In the lab, GdAlO3 (Pnma) shows a shear modulus of 120 GPa (perovskite, isotropic aggregate). r2SCAN predicts that GdAlO3 perovskite (Pnma) has a modulus of elasticity in shear (isotropic) of 123 GPa, a polycrystalline elastic modulus E of 307 GPa, an isotropic Poisson's ratio of 0.249, a single-crystal elastic constant C11 of 306 GPa, a single-crystal elastic constant C12 of 125 GPa and a single-crystal elastic constant C13 of 122 GPa.
optB86b-vdW gives Bi2ZnB2O7 (Pba2) a modulus of elasticity in shear (isotropic) of 46.0 GPa, a polycrystalline elastic modulus E of 120 GPa, an isotropic Poisson's ratio of 0.305, a single-crystal elastic constant C11 of 170 GPa, a single-crystal elastic constant C12 of 69.4 GPa and a single-crystal elastic constant C13 of 70.1 GPa.
r²SCAN0 gives CaTiSiO5 (C2/c) a modulus of elasticity in shear (isotropic) of 81.4 GPa, a polycrystalline elastic modulus E of 206 GPa, an isotropic Poisson's ratio of 0.265, a single-crystal elastic constant C11 of 221 GPa, a single-crystal elastic constant C12 of 85.3 GPa and a single-crystal elastic constant C13 of 70.1 GPa.
As measured, Ti2AlN (P63/mmc) has a shear modulus of 124 GPa (MAX phase, hexagonal), a Young's modulus of 277 GPa (ultrasonic pulse echo) and a Poisson's ratio of 0.238 (ultrasonic pulse echo). LDA predicts that H-phase Ti2AlN has a modulus of elasticity in shear (isotropic) of 129 GPa, a polycrystalline elastic modulus E of 310 GPa, an isotropic Poisson's ratio of 0.203, a single-crystal elastic constant C11 of 343 GPa, a single-crystal elastic constant C12 of 79.0 GPa and a single-crystal elastic constant C13 of 103 GPa.
Experimentally, Cs2AgBiBr6 (Fm-3m) has a Young's modulus of 22.6 GPa, a C11 of 40.2 GPa (single crystal, 293 K, Brillouin light scattering) and a C12 of 19.4 GPa (single crystal, 293 K, Brillouin light scattering). revPBE gives cubic Cs2AgBiBr6 a modulus of elasticity in shear (isotropic) of 4.46 GPa, a polycrystalline elastic modulus E of 12.2 GPa, an isotropic Poisson's ratio of 0.366, a single-crystal elastic constant C11 of 18.8 GPa, a single-crystal elastic constant C12 of 13.3 GPa and a single-crystal elastic constant C13 of 13.3 GPa.
MS2 gives TbN (Fm-3m) a modulus of elasticity in shear (isotropic) of 127 GPa, a polycrystalline elastic modulus E of 307 GPa, an isotropic Poisson's ratio of 0.206, a single-crystal elastic constant C11 of 350 GPa, a single-crystal elastic constant C12 of 85.4 GPa and a single-crystal elastic constant C13 of 85.4 GPa.
Experimentally, ReB2 (P63/mmc) has a shear modulus of 276 GPa (polycrystal, 300 K, resonant ultrasound spectroscopy), a Young's modulus of 661 GPa (hexagonal ReB2 type, 295 K, resonant ultrasound spectroscopy), a Poisson's ratio of 0.163 (polycrystal, 300 K, resonant ultrasound spectroscopy), a C11 of 674 GPa (hexagonal ReB2 type, 295 K, resonant ultrasound spectroscopy), a C12 of 192 GPa (hexagonal ReB2 type, 295 K, resonant ultrasound spectroscopy) and a C13 of 185 GPa (295 K, resonant ultrasound spectroscopy). vdW-DF-cx gives hexagonal ReB2 (P63/mmc) a modulus of elasticity in shear (isotropic) of 277 GPa, a polycrystalline elastic modulus E of 656 GPa, an isotropic Poisson's ratio of 0.185, a single-crystal elastic constant C11 of 647 GPa, a single-crystal elastic constant C12 of 166 GPa and a single-crystal elastic constant C13 of 129 GPa.
r²SCAN+D4 gives PrAlO3 (R-3c) a modulus of elasticity in shear (isotropic) of 125 GPa, a polycrystalline elastic modulus E of 312 GPa, an isotropic Poisson's ratio of 0.251, a single-crystal elastic constant C11 of 375 GPa, a single-crystal elastic constant C12 of 142 GPa and a single-crystal elastic constant C13 of 102 GPa.
LDA gives cubic perovskite TlMnCl3 (Pm-3m) a modulus of elasticity in shear (isotropic) of 21.7 GPa, a polycrystalline elastic modulus E of 56.5 GPa, an isotropic Poisson's ratio of 0.304, a single-crystal elastic constant C11 of 81.6 GPa, a single-crystal elastic constant C12 of 31.1 GPa and a single-crystal elastic constant C13 of 31.1 GPa.
Experiment gives KNiF3 (Pm-3m) a shear modulus of 45.6 GPa (VRH average of elastic constants of Rousseau et al.) and a Poisson's ratio of 0.273 (cubic perovskite, 298 K, Hill average of measured single-crystal elastic constants, ultrasonic pulse). AM05 gives perovskite KNiF3 a modulus of elasticity in shear (isotropic) of 41.1 GPa, a polycrystalline elastic modulus E of 105 GPa, an isotropic Poisson's ratio of 0.281, a single-crystal elastic constant C11 of 151 GPa, a single-crystal elastic constant C12 of 45.0 GPa and a single-crystal elastic constant C13 of 45.0 GPa.
In the lab, Eu3Fe5O12 (Ia-3d) shows a shear modulus of 74.5 GPa (garnet, 298 K, Hill average of single-crystal stiffnesses), a Young's modulus of 192.6 GPa (garnet, 298 K, Hill average of single-crystal stiffnesses), a Poisson's ratio of 0.293 (garnet, 298 K, Hill average of single-crystal stiffnesses), a C11 of 251 GPa (garnet) and a C12 of 107 GPa (garnet). r2SCAN gives Eu3Fe5O12 garnet a modulus of elasticity in shear (isotropic) of 71.5 GPa, a polycrystalline elastic modulus E of 185 GPa, an isotropic Poisson's ratio of 0.297, a single-crystal elastic constant C11 of 254 GPa, a single-crystal elastic constant C12 of 102 GPa and a single-crystal elastic constant C13 of 102 GPa.
BLYP predicts that LiLuF4 (I41/a, tetragonal) has a modulus of elasticity in shear (isotropic) of 34.7 GPa, a polycrystalline elastic modulus E of 90.8 GPa, an isotropic Poisson's ratio of 0.309, a single-crystal elastic constant C11 of 123 GPa, a single-crystal elastic constant C12 of 48.0 GPa and a single-crystal elastic constant C13 of 56.1 GPa.
HSE06 predicts that cubic Hf3N4 (I-43d) has a modulus of elasticity in shear (isotropic) of 129 GPa, a polycrystalline elastic modulus E of 326 GPa, an isotropic Poisson's ratio of 0.259, a single-crystal elastic constant C11 of 420 GPa, a single-crystal elastic constant C12 of 127 GPa and a single-crystal elastic constant C13 of 127 GPa.
r²SCAN0 predicts that ScF3 (Pm-3m) has a modulus of elasticity in shear (isotropic) of 45.4 GPa, a polycrystalline elastic modulus E of 119 GPa, an isotropic Poisson's ratio of 0.307, a single-crystal elastic constant C11 of 269 GPa, a single-crystal elastic constant C12 of 19.5 GPa and a single-crystal elastic constant C13 of 19.5 GPa.
In experiments on BaMgF4 (Cmc21), the shear modulus is 33.18 GPa (orthorhombic, 293 K, Hill average of single-crystal constants, ultrasonic pulse) and the Poisson's ratio is 0.269 (orthorhombic, 293 K, Hill average of measured single-crystal constants, ultrasonic pulse). r²SCANh gives BaMgF4 (Cmc21, orthorhombic) a modulus of elasticity in shear (isotropic) of 34.7 GPa, a polycrystalline elastic modulus E of 87.7 GPa, an isotropic Poisson's ratio of 0.263, a single-crystal elastic constant C11 of 144 GPa, a single-crystal elastic constant C12 of 35.1 GPa and a single-crystal elastic constant C13 of 67.9 GPa.
Experimentally, LuNi2B2C (I4/mmm) has a C11 of 293.9 GPa (77 K, ultrasonic phase method) and a C12 of 163.4 GPa (77 K, ultrasonic phase method). LDA gives LuNi2B2C (I4/mmm, tetragonal) a modulus of elasticity in shear (isotropic) of 82.7 GPa, a polycrystalline elastic modulus E of 221 GPa, an isotropic Poisson's ratio of 0.335, a single-crystal elastic constant C11 of 317 GPa, a single-crystal elastic constant C12 of 192 GPa and a single-crystal elastic constant C13 of 161 GPa.
HSEsol predicts that Y-124 (Ba2YCu4O8) has a modulus of elasticity in shear (isotropic) of 43.2 GPa, a polycrystalline elastic modulus E of 116 GPa, an isotropic Poisson's ratio of 0.344, a single-crystal elastic constant C11 of 304 GPa, a single-crystal elastic constant C12 of 76.3 GPa and a single-crystal elastic constant C13 of 113 GPa.
PBE+U predicts that O'3-NaNiO2 has a modulus of elasticity in shear (isotropic) of 62.3 GPa, a polycrystalline elastic modulus E of 153 GPa, an isotropic Poisson's ratio of 0.229, a single-crystal elastic constant C11 of 158 GPa, a single-crystal elastic constant C12 of 59.9 GPa and a single-crystal elastic constant C13 of 44.9 GPa.
Measurements on YbAgGe (P-62m) find a C11 of 61.8 GPa (ZrNiAl type, single crystal, 4.2 K, ultrasonic phase comparison). rev-vdW-DF2 gives YbAgGe (P-62m, hexagonal) a modulus of elasticity in shear (isotropic) of 33.6 GPa, a polycrystalline elastic modulus E of 87.6 GPa, an isotropic Poisson's ratio of 0.302, a single-crystal elastic constant C11 of 109 GPa, a single-crystal elastic constant C12 of 48.2 GPa and a single-crystal elastic constant C13 of 62.4 GPa.
In the lab, CdGeAs2 (I-42d) shows a shear modulus of 28 GPa, a Young's modulus of 76 GPa, a Poisson's ratio of 0.315, a C11 of 98 GPa (single crystal), a C12 of 59.6 GPa (chalcopyrite, single crystal, 290 K, ultrasonic wave velocity) and a C13 of 59.6 GPa (single crystal). PBE+D3 predicts that chalcopyrite CdGeAs2 has a modulus of elasticity in shear (isotropic) of 27.5 GPa, a polycrystalline elastic modulus E of 71.4 GPa, an isotropic Poisson's ratio of 0.298, a single-crystal elastic constant C11 of 85.8 GPa, a single-crystal elastic constant C12 of 46.1 GPa and a single-crystal elastic constant C13 of 47.6 GPa.
AM05 predicts that B1 LaS has a modulus of elasticity in shear (isotropic) of 41.9 GPa, a polycrystalline elastic modulus E of 108 GPa, an isotropic Poisson's ratio of 0.293, a single-crystal elastic constant C11 of 213 GPa, a single-crystal elastic constant C12 of 24.9 GPa and a single-crystal elastic constant C13 of 24.9 GPa.
Measurements on RuAl (Pm-3m) find a shear modulus of 106 GPa (polycrystal, experimental column of Table 8), a Young's modulus of 271 GPa (polycrystal, experimental column of Table 8) and a Poisson's ratio of 0.28 (polycrystal, experimental column of Table 8). MS2 predicts that B2 RuAl (Pm-3m) has a modulus of elasticity in shear (isotropic) of 116 GPa, a polycrystalline elastic modulus E of 297 GPa, an isotropic Poisson's ratio of 0.278, a single-crystal elastic constant C11 of 346 GPa, a single-crystal elastic constant C12 of 161 GPa and a single-crystal elastic constant C13 of 161 GPa.
In experiments on Co3O4 (Fd-3m), the shear modulus is 83.7 GPa (polycrystal, 295 K, resonant ultrasound spectroscopy), the Young's modulus is 219 GPa (polycrystal, 295 K, resonant ultrasound spectroscopy) and the Poisson's ratio is 0.308 (polycrystal, 295 K, resonant ultrasound spectroscopy). vdW-DF2 predicts that Co3O4 (Fd-3m, cubic) has a modulus of elasticity in shear (isotropic) of 81.2 GPa, a polycrystalline elastic modulus E of 212 GPa, an isotropic Poisson's ratio of 0.304, a single-crystal elastic constant C11 of 266 GPa, a single-crystal elastic constant C12 of 136 GPa and a single-crystal elastic constant C13 of 136 GPa.
In experiments on ZrN (Fm-3m), the shear modulus is 153 GPa (rock salt, average shear modulus), the Young's modulus is 510 GPa (fcc), the Poisson's ratio is 0.25, the C11 is 471 GPa (rock salt) and the C12 is 88 GPa (295 K, neutron scattering). PBEsol gives rock-salt ZrN (Fm-3m, cubic) a modulus of elasticity in shear (isotropic) of 159 GPa, a polycrystalline elastic modulus E of 400 GPa, an isotropic Poisson's ratio of 0.254, a single-crystal elastic constant C11 of 586 GPa, a single-crystal elastic constant C12 of 113 GPa and a single-crystal elastic constant C13 of 113 GPa.
Measurements on KMnF3 (Pm-3m) find a shear modulus of 32.5 GPa (VRH average of elastic constants of Aleksandrov et al.), a Poisson's ratio of 0.294 (perovskite, single crystal, 298 K, Hill average of single-crystal constants, ultrasonic pulse), a C11 of 114.6 GPa (cubic, single crystal, Brillouin scattering) and a C12 of 40.5 GPa (perovskite, single crystal, 298 K, Brillouin light scattering). AM05 gives cubic perovskite KMnF3 (Pm-3m, cubic) a modulus of elasticity in shear (isotropic) of 27.7 GPa, a polycrystalline elastic modulus E of 72.7 GPa, an isotropic Poisson's ratio of 0.311, a single-crystal elastic constant C11 of 110 GPa, a single-crystal elastic constant C12 of 41.1 GPa and a single-crystal elastic constant C13 of 41.1 GPa.
BLYP predicts that Ba4Ru3O10 (Cmce, orthorhombic) has a modulus of elasticity in shear (isotropic) of 34.1 GPa, a polycrystalline elastic modulus E of 90.7 GPa, an isotropic Poisson's ratio of 0.330, a single-crystal elastic constant C11 of 149 GPa, a single-crystal elastic constant C12 of 68.2 GPa and a single-crystal elastic constant C13 of 54.7 GPa.
r2SCAN predicts that Ti2InC (P63/mmc) has a modulus of elasticity in shear (isotropic) of 106 GPa, a polycrystalline elastic modulus E of 254 GPa, an isotropic Poisson's ratio of 0.194, a single-crystal elastic constant C11 of 306 GPa, a single-crystal elastic constant C12 of 70.8 GPa and a single-crystal elastic constant C13 of 57.5 GPa.
When CaB6 (Pm-3m) is measured, the Young's modulus is 451 GPa (298 K). optB86b-vdW predicts that CaB6 (Pm-3m, cubic) has a modulus of elasticity in shear (isotropic) of 83.8 GPa, a polycrystalline elastic modulus E of 212 GPa, an isotropic Poisson's ratio of 0.267, a single-crystal elastic constant C11 of 438 GPa, a single-crystal elastic constant C12 of 9.2 GPa and a single-crystal elastic constant C13 of 9.2 GPa.
As measured, CsI (Pm-3m) has a shear modulus of 7.3 GPa (CsCl type), a Young's modulus of 18 GPa (cubic, 293 K, polycrystal average from single-crystal data), a Poisson's ratio of 0.27 (cubic, polycrystal, 293 K), a C11 of 24.46 GPa (CsCl type, single crystal, 298 K) and a C12 of 6.7 GPa (300 K). SCAN predicts that CsCl-type CsI (Pm-3m, cubic) has a modulus of elasticity in shear (isotropic) of 7.84 GPa, a polycrystalline elastic modulus E of 19.6 GPa, an isotropic Poisson's ratio of 0.247, a single-crystal elastic constant C11 of 25.3 GPa, a single-crystal elastic constant C12 of 6.7 GPa and a single-crystal elastic constant C13 of 6.7 GPa.
r2SCAN gives Bi2Ge3O9 (P63/m, hexagonal) a modulus of elasticity in shear (isotropic) of 34.5 GPa, a polycrystalline elastic modulus E of 83.6 GPa, an isotropic Poisson's ratio of 0.211, a single-crystal elastic constant C11 of 108 GPa, a single-crystal elastic constant C12 of 14.5 GPa and a single-crystal elastic constant C13 of 29.1 GPa.
vdW-DF2 gives FeOCl (Pmmn, orthorhombic) a modulus of elasticity in shear (isotropic) of 21.1 GPa, a polycrystalline elastic modulus E of 53.6 GPa, an isotropic Poisson's ratio of 0.269, a single-crystal elastic constant C11 of 109 GPa, a single-crystal elastic constant C12 of 55.3 GPa and a single-crystal elastic constant C13 of 14.9 GPa.
HSE06+D3 predicts that cyanospinel K2Cd(CN)4 has a modulus of elasticity in shear (isotropic) of 2.64 GPa, a polycrystalline elastic modulus E of 7.54 GPa, an isotropic Poisson's ratio of 0.427, a single-crystal elastic constant C11 of 22.2 GPa, a single-crystal elastic constant C12 of 14.6 GPa and a single-crystal elastic constant C13 of 14.6 GPa.